At the r2SCAN level, hcp Hf (+1.5% (10-10) biaxial strain) (remark: without LO-TO splitting) shows a highest phonon wavenumber at q = 0 (without LO–TO splitting) of 88 cm^-1.

According to r2SCAN, δ-HfN (remark: without LO-TO splitting) has a highest phonon wavenumber at q = 0 (without LO–TO splitting) of 500 cm^-1.

Experiment gives unstrained Si (diamond cubic, Fd-3m) a highest zone-centre phonon of 520 cm⁻¹ (single crystal, micro-Raman). At the SCC-DFTB (tight binding) level, BC8 Si (+2% (001) biaxial strain) (remark: without LO-TO splitting) shows a highest phonon wavenumber at q = 0 (without LO–TO splitting) of 457 cm^-1.

At the PBEsol+D3 level, Cu5ClBr4 (I4/mmm) (remark: without LO-TO splitting) shows a highest phonon wavenumber at q = 0 (without LO–TO splitting) of 205 cm^-1.